Computed values

NaLiTaNbO<sub>6</sub> [R3] by SevenNet-l3i5+D3(BJ) (machine-learned potential) → mean atomic volume 12.0 Å^3/atom
ZnCdGa4O8 [F-43m], at 10 GPa by GFN1-xTB (tight binding) (remark: doubtful: the cell isn't fully relaxed) → mean atomic volume 10.7 Å^3/atom
MgS2 [C2/m] by RPBE → mean atomic volume 21.6 Å^3/atom
ordered Mg<sub>0.25</sub>Zn<sub>0.75</sub>O [P3m1] by rigid-ion Morse (force field) → mean atomic volume 11.7 Å^3/atom
Ca<sub>2</sub>InSb [Amm2] by PET-OMAD-S (machine-learned potential) → mean atomic volume 29.2 Å^3/atom
RuNi3Ge2Si2 [Pm] by PBEsol → mean atomic volume 12.9 Å^3/atom
AgCuPdSn [Pm] by PET-OMat-S (machine-learned potential) → mean atomic volume 16.7 Å^3/atom
GaInO<sub>3</sub> [P6<sub>3</sub>/mmc] by r²SCAN → mean atomic volume 11.5 Å^3/atom; vs measured: volume 11.42 Å³/atom (diffraction)